Relaxed structures from a DFT study of interstitial Co in Sb2S3 (Pnma)

They can include metastable forms and reference structures, such as a clean host or a free molecule. Learned potentials proposed many of the starting structures, and made any amorphous part.

A periodic cell (1 Co, 36 S and 24 Sb atoms, net moment 1 μB), relaxed in DD-RSH-CAM:
61
Lattice="0 0 -11.2231 0 -11.4668 0 -11.522 0 0" pbc="T T T"
Sb -11.501 -10.369 -11.217
Sb -7.766 -10.373 -11.054
Sb -9.575 -6.99 -10.454
Sb -5.735 -6.933 -10.36
Sb -1.932 -6.942 -10.448
S -9.593 -1.556 -10.055
S -5.752 -1.511 -10.091
S -1.913 -1.51 -10.116
S -9.618 -9.221 -9.405
S -5.766 -9.174 -9.364
S -1.922 -9.103 -9.281
Sb -3.822 -2.575 -8.852
Sb -7.655 -2.622 -8.81
Sb -0.013 -2.595 -8.817
S -11.478 -6.269 -8.695
S -7.692 -6.297 -8.661
S -3.891 -6.25 -8.678
Sb -0.143 -8.303 -7.339
S -11.52 -0.588 -7.326
S -7.659 -0.608 -7.321
S -3.802 -0.586 -7.337
Sb -3.84 -8.261 -7.18
Sb -7.576 -8.312 -7.149
S -5.714 -3.486 -6.554
S -1.895 -3.475 -6.533
S -9.579 -3.441 -6.546
S -9.587 -7.16 -5.954
S -5.74 -7.164 -5.879
S -1.942 -7.187 -5.936
Sb -9.589 -1.198 -5.577
Sb -5.751 -1.222 -5.574
Sb -1.927 -1.211 -5.594
Sb -3.791 -4.575 -4.796
Sb -11.485 -4.543 -4.79
Sb -7.601 -4.546 -4.812
S -7.385 -10.103 -4.737
S -3.806 -10.134 -4.583
S -0.105 -9.994 -4.519
S -7.65 -2.289 -3.851
S -11.486 -2.305 -3.815
S -3.804 -2.329 -3.827
Sb -10.285 -8.048 -3.712
Sb -5.696 -8.977 -3.381
Sb -2.013 -9.025 -3.299
S -5.733 -5.198 -3.068
S -1.873 -5.215 -3.062
S -9.528 -5.138 -3.065
Co -8.4 -9.569 -2.814
S -1.963 -10.973 -1.7
S -5.757 -10.942 -1.69
S -9.614 -11.077 -1.525
Sb -5.718 -3.223 -1.522
Sb -1.874 -3.232 -1.53
Sb -9.557 -3.18 -1.449
S -7.742 -8.171 -0.913
S -0.046 -8.084 -0.877
S -3.818 -8.05 -0.835
S -11.473 -4.325 -0.273
S -7.629 -4.313 -0.264
S -3.802 -4.321 -0.29
Sb -3.915 -10.345 -0.003

A periodic cell (1 Co, 36 S and 24 Sb atoms, net moment 3 μB), relaxed in DD-RSH-CAM with forces of up to 0.11 eV/Å left:
61
Lattice="0 0 -11.2231 0 -11.4668 0 -11.522 0 0" pbc="T T T"
Sb -7.727 -10.413 -11.043
Sb -1.897 -6.966 -10.495
Sb -9.556 -7.005 -10.441
Sb -5.708 -6.945 -10.353
S -5.744 -1.523 -10.082
S -1.888 -1.52 -10.106
S -9.573 -1.569 -10.043
S -9.586 -9.256 -9.439
S -5.76 -9.201 -9.4
S -1.894 -9.115 -9.308
Sb -11.52 -2.61 -8.805
Sb -7.639 -2.629 -8.779
Sb -3.811 -2.57 -8.844
S -7.67 -6.352 -8.651
S -11.46 -6.283 -8.735
S -3.877 -6.269 -8.696
Sb -0.13 -8.315 -7.354
S -11.512 -0.603 -7.318
S -7.647 -0.601 -7.31
S -3.789 -0.59 -7.333
Sb -3.836 -8.288 -7.221
Sb -7.594 -8.332 -7.076
S -5.701 -3.469 -6.54
S -1.892 -3.473 -6.517
S -9.561 -3.428 -6.546
S -1.939 -7.219 -5.966
S -9.585 -7.087 -6.027
S -5.721 -7.204 -5.863
Sb -9.586 -1.199 -5.557
Sb -5.755 -1.204 -5.56
Sb -1.914 -1.207 -5.583
Sb -3.788 -4.569 -4.781
Sb -11.487 -4.535 -4.752
Sb -7.583 -4.538 -4.821
S -3.829 -10.185 -4.629
S -7.476 -10.076 -4.557
S -0.083 -9.969 -4.536
Sb -10.581 -7.716 -3.817
S -11.48 -2.278 -3.791
S -7.634 -2.283 -3.849
S -3.8 -2.329 -3.808
Sb -5.632 -9.038 -3.378
Sb -2.002 -9.045 -3.362
S -5.731 -5.199 -3.062
S -9.499 -5.107 -3.059
S -1.867 -5.199 -3.046
Co -8.838 -9.347 -2.78
S -5.687 -10.992 -1.683
S -1.942 -10.99 -1.73
S -9.612 -11.136 -1.536
Sb -5.712 -3.227 -1.513
Sb -1.864 -3.204 -1.531
Sb -9.539 -3.171 -1.405
S -7.706 -8.227 -0.956
S -0.031 -8.098 -0.902
S -3.803 -8.074 -0.834
S -11.462 -4.323 -0.272
S -3.787 -4.314 -0.289
S -7.618 -4.322 -0.242
Sb -3.895 -10.382 -0.012
Sb 0.001 -10.395 -0.018

A periodic cell (1 Co, 36 S and 24 Sb atoms, charge +2, net moment 1 μB), relaxed in DD-RSH-CAM:
61
Lattice="0 0 -11.2231 0 -11.4668 0 -11.522 0 0" pbc="T T T"
Sb -5.88 -6.914 -10.739
Sb -1.787 -6.898 -10.729
Sb -9.596 -6.828 -10.428
S -6.059 -1.325 -10.361
S -1.608 -1.302 -10.362
S -9.594 -1.421 -10.227
Co -3.833 -1.807 -9.855
S -5.721 -9.08 -9.614
S -1.962 -9.072 -9.617
S -9.593 -9.101 -9.513
Sb -11.499 -2.585 -9.103
Sb -7.693 -2.606 -9.113
S -7.65 -6.237 -8.806
S -0.017 -6.241 -8.8
S -3.822 -6.244 -8.669
Sb -3.845 -3.897 -8.136
S -3.814 -0.665 -7.671
S -11.476 -0.675 -7.396
S -7.681 -0.679 -7.418
Sb -11.515 -8.261 -7.292
Sb -7.645 -8.253 -7.301
Sb -3.814 -8.321 -6.94
S -5.741 -3.642 -6.603
S -1.919 -3.644 -6.643
S -9.562 -3.643 -6.468
S -9.582 -7.224 -6.02
Sb -5.687 -1.215 -5.957
S -5.763 -7.174 -5.921
S -1.858 -7.184 -5.904
Sb -1.946 -1.231 -5.933
Sb -9.572 -1.336 -5.572
S -7.694 -10.078 -4.652
S -3.857 -9.975 -4.665
Sb -11.367 -4.674 -4.737
Sb -7.735 -4.675 -4.698
S -0.022 -10.079 -4.649
Sb -3.804 -4.713 -4.376
S -7.599 -2.357 -3.968
S -0.043 -2.352 -3.995
S -3.807 -2.363 -3.767
Sb -9.616 -9.007 -3.463
Sb -5.823 -8.941 -3.37
Sb -1.887 -8.94 -3.364
S -9.576 -5.196 -3.005
S -5.732 -5.189 -2.817
S -1.88 -5.194 -2.83
S -9.604 -10.871 -1.796
S -5.766 -10.898 -1.811
S -1.918 -10.901 -1.806
Sb -1.822 -2.94 -1.664
Sb -5.778 -2.927 -1.642
Sb -9.576 -3.065 -1.494
S -3.841 -8.005 -1.13
S -7.668 -7.945 -1.079
S -0.012 -7.942 -1.075
S -11.454 -4.218 -0.351
S -7.689 -4.204 -0.356
S -3.795 -3.638 -0.23
Sb -7.673 -10.231 -0.069
Sb -3.856 -10.203 -0.069
Sb -0.048 -10.228 -0.064

A periodic cell (1 Co, 36 S and 24 Sb atoms, charge +2, net moment 3 μB), relaxed in DD-RSH-CAM:
61
Lattice="0 0 -11.2231 0 -11.4668 0 -11.522 0 0" pbc="T T T"
Sb -5.883 -6.906 -10.74
Sb -1.775 -6.886 -10.73
Sb -9.592 -6.82 -10.423
S -6.091 -1.293 -10.413
S -1.583 -1.244 -10.396
S -9.596 -1.423 -10.217
Co -3.844 -1.768 -9.887
S -5.718 -9.075 -9.622
S -1.96 -9.063 -9.626
S -9.589 -9.09 -9.503
Sb -11.519 -2.563 -9.107
Sb -7.68 -2.581 -9.105
S -7.644 -6.229 -8.802
S -0.015 -6.234 -8.796
S -3.824 -6.252 -8.659
Sb -3.871 -3.905 -8.12
S -3.821 -0.681 -7.601
S -11.49 -0.67 -7.384
S -7.666 -0.67 -7.402
Sb -11.51 -8.262 -7.301
Sb -7.645 -8.253 -7.309
Sb -3.815 -8.324 -6.939
S -5.746 -3.643 -6.56
S -1.931 -3.647 -6.642
S -9.557 -3.641 -6.482
S -9.58 -7.225 -6.025
S -5.762 -7.175 -5.92
S -1.858 -7.188 -5.907
Sb -5.697 -1.214 -5.9
Sb -1.948 -1.235 -5.898
Sb -9.579 -1.345 -5.57
S -7.691 -10.078 -4.656
S -0.02 -10.076 -4.652
S -3.855 -9.968 -4.656
Sb -11.37 -4.684 -4.742
Sb -7.744 -4.687 -4.699
Sb -3.799 -4.732 -4.388
S -0.034 -2.368 -3.991
S -7.615 -2.374 -3.944
S -3.808 -2.382 -3.767
Sb -9.613 -9.006 -3.466
Sb -5.827 -8.929 -3.375
Sb -1.878 -8.927 -3.367
S -9.585 -5.214 -3.002
S -1.861 -5.212 -2.855
S -5.736 -5.22 -2.839
S -9.602 -10.871 -1.802
S -5.765 -10.887 -1.816
S -1.912 -10.888 -1.811
Sb -5.767 -2.971 -1.652
Sb -1.826 -2.972 -1.661
Sb -9.575 -3.078 -1.501
S -3.839 -7.985 -1.139
S -7.671 -7.928 -1.083
S -0.005 -7.92 -1.08
S -7.688 -4.21 -0.351
S -11.456 -4.222 -0.34
S -3.779 -3.745 -0.247
Sb -7.668 -10.222 -0.083
Sb -3.852 -10.18 -0.08
Sb -0.048 -10.216 -0.073

A periodic cell (36 S and 24 Sb atoms), relaxed in HSE06:
60
Lattice="0 0 -11.2231 0 -11.4668 0 -11.522 0 0" pbc="T T T"
Sb -9.59 -6.935 -10.5
Sb -5.761 -6.94 -10.509
Sb -1.915 -6.913 -10.444
S -9.616 -1.462 -10.182
S -5.78 -1.461 -10.186
S -1.937 -1.454 -10.169
S -9.61 -9.158 -9.494
S -5.75 -9.159 -9.495
S -1.917 -9.174 -9.516
Sb -7.696 -2.525 -8.931
Sb -3.855 -2.526 -8.914
Sb -0.016 -2.525 -8.91
S -7.675 -6.268 -8.762
S -3.813 -6.273 -8.747
S -0.013 -6.275 -8.746
S -11.519 -0.552 -7.386
S -7.687 -0.55 -7.39
S -3.862 -0.553 -7.388
Sb -11.507 -8.252 -7.203
Sb -7.663 -8.244 -7.235
Sb -3.817 -8.249 -7.208
S -9.589 -3.433 -6.62
S -5.765 -3.434 -6.617
S -1.92 -3.424 -6.642
S -9.586 -7.185 -5.963
S -5.734 -7.183 -5.965
S -1.898 -7.191 -5.935
Sb -5.781 -1.182 -5.657
Sb -9.61 -1.187 -5.649
Sb -1.933 -1.203 -5.648
Sb -11.507 -4.55 -4.862
Sb -7.671 -4.528 -4.917
Sb -3.835 -4.546 -4.87
S -7.701 -10.03 -4.574
S -3.862 -10.025 -4.548
S -0.014 -10.025 -4.549
S -7.682 -2.3 -3.917
S -3.831 -2.298 -3.913
S -0.007 -2.296 -3.916
Sb -9.619 -8.967 -3.306
Sb -5.781 -8.965 -3.313
Sb -1.939 -8.957 -3.285
S -9.604 -5.182 -3.159
S -5.739 -5.183 -3.16
S -1.907 -5.186 -3.146
S -9.587 -10.933 -1.756
S -5.791 -10.93 -1.758
S -1.929 -10.934 -1.755
Sb -9.585 -3.219 -1.608
Sb -5.74 -3.221 -1.612
Sb -1.901 -3.215 -1.608
S -11.513 -8.045 -1.016
S -7.678 -8.029 -0.986
S -3.857 -8.048 -1.02
S -11.5 -4.29 -0.355
S -7.66 -4.302 -0.372
S -3.816 -4.29 -0.358
Sb -7.71 -10.288 -0.023
Sb -3.872 -10.277 -0.026
Sb -0.027 -10.272 -0.019

A periodic cell (1 Co, 36 S and 24 Sb atoms, charge +1, net moment 2 μB), relaxed in HSE06:
61
Lattice="0 0 -11.2231 0 -11.4668 0 -11.522 0 0" pbc="T T T"
Sb -3.864 -10.251 -11.214
Sb -5.741 -6.891 -10.48
Sb -1.948 -6.891 -10.481
Sb -9.601 -6.813 -10.224
S -9.604 -1.418 -10.088
S -5.744 -1.401 -10.118
S -1.938 -1.399 -10.123
S -9.603 -9.126 -9.49
S -5.78 -9.142 -9.529
S -1.908 -9.137 -9.523
Sb -7.672 -2.505 -8.871
Sb -3.838 -2.517 -8.927
Sb -0.008 -2.507 -8.877
S -3.842 -6.266 -8.737
S -7.674 -6.241 -8.66
S -0.001 -6.239 -8.656
S -7.659 -0.562 -7.3
S -3.825 -0.6 -7.288
S -0.006 -0.566 -7.302
Sb -11.518 -8.295 -7.188
Sb -7.651 -8.296 -7.182
Sb -3.826 -8.258 -7.193
S -9.58 -3.453 -6.583
S -5.751 -3.471 -6.528
S -1.885 -3.473 -6.523
S -5.745 -7.181 -5.955
S -1.903 -7.186 -5.958
S -9.58 -7.264 -5.926
Sb -9.588 -1.223 -5.596
Sb -5.741 -1.213 -5.572
Sb -1.91 -1.209 -5.575
Sb -7.578 -4.543 -4.87
Sb -0.032 -4.538 -4.88
Sb -3.803 -4.582 -4.77
S -7.669 -10.051 -4.581
S -0.057 -10.047 -4.586
S -3.861 -10.006 -4.542
S -11.49 -2.338 -3.838
S -7.674 -2.334 -3.841
S -3.823 -2.326 -3.832
Sb -9.623 -9.058 -3.453
Sb -5.77 -8.93 -3.274
Sb -1.95 -8.93 -3.27
S -5.73 -5.185 -3.07
S -1.889 -5.187 -3.072
S -9.568 -5.148 -3.033
S -9.612 -10.952 -1.791
S -1.936 -10.919 -1.753
Co -9.612 -7.059 -1.825
S -5.763 -10.913 -1.749
Sb -5.733 -3.187 -1.557
Sb -1.878 -3.19 -1.556
Sb -9.566 -3.157 -1.515
S -7.643 -8.022 -1.045
S -3.844 -8.001 -0.997
S -0.059 -8.023 -1.047
S -3.805 -4.251 -0.287
S -11.49 -4.236 -0.265
S -7.638 -4.231 -0.262
Sb -7.716 -10.271 -0.057
Sb -0.008 -10.277 -0.068

A periodic cell (1 Co, 36 S and 24 Sb atoms, charge +2, atomic moments summing to 2.7 μB), relaxed in r2SCAN+rVV10 with forces of up to 0.13 eV/Å left:
61
Lattice="0 0 -11.2231 0 -11.4668 0 -11.522 0 0" pbc="T T T"
Sb -7.706 -10.28 -11.19
Sb -0.017 -10.26 -11.183
Sb -9.615 -6.921 -10.508
Sb -5.798 -6.868 -10.304
Sb -1.872 -6.879 -10.289
S -5.746 -1.455 -10.201
S -1.952 -1.465 -10.198
S -9.621 -1.417 -10.247
S -9.608 -9.172 -9.481
S -5.77 -9.152 -9.403
S -1.922 -9.175 -9.414
Sb -7.688 -2.559 -9.065
Sb -0.009 -2.576 -9.056
Sb -3.848 -2.542 -8.84
S -11.495 -6.226 -8.636
S -7.715 -6.235 -8.648
S -3.831 -6.229 -8.6
S -11.467 -0.596 -7.406
S -7.724 -0.6 -7.408
S -3.838 -0.525 -7.387
Sb -3.822 -8.317 -7.159
Sb -11.513 -8.276 -7.142
Sb -7.674 -8.272 -7.148
S -5.757 -3.44 -6.658
S -1.905 -3.44 -6.671
S -9.586 -3.529 -6.562
S -9.596 -7.176 -5.861
S -5.74 -7.233 -5.868
S -1.903 -7.228 -5.856
Sb -9.596 -1.147 -5.708
Sb -5.743 -1.163 -5.624
Sb -1.897 -1.177 -5.625
Sb -3.823 -4.49 -5.1
Sb -11.421 -4.588 -4.926
Sb -7.761 -4.583 -4.931
S -3.868 -10.094 -4.588
S -7.724 -10.065 -4.538
S -0.017 -10.067 -4.534
S -3.83 -2.29 -3.961
S -7.609 -2.361 -3.851
S -0.051 -2.355 -3.873
Sb -5.791 -8.981 -3.35
Sb -1.943 -8.978 -3.349
Sb -9.629 -8.941 -3.232
S -9.593 -5.195 -3.13
S -5.654 -5.236 -3.079
S -1.974 -5.219 -3.074
Co -3.813 -5.981 -1.997
S -5.757 -10.974 -1.764
S -1.951 -10.968 -1.76
S -9.611 -10.947 -1.716
Sb -5.781 -3.143 -1.651
Sb -9.576 -3.127 -1.632
Sb -1.843 -3.136 -1.627
S -7.681 -8.015 -0.966
S -0.015 -8.009 -0.978
S -3.852 -7.954 -0.92
S -3.797 -4.349 -0.394
S -7.671 -4.244 -0.367
S -11.478 -4.239 -0.349
Sb -3.859 -10.348 -0.102
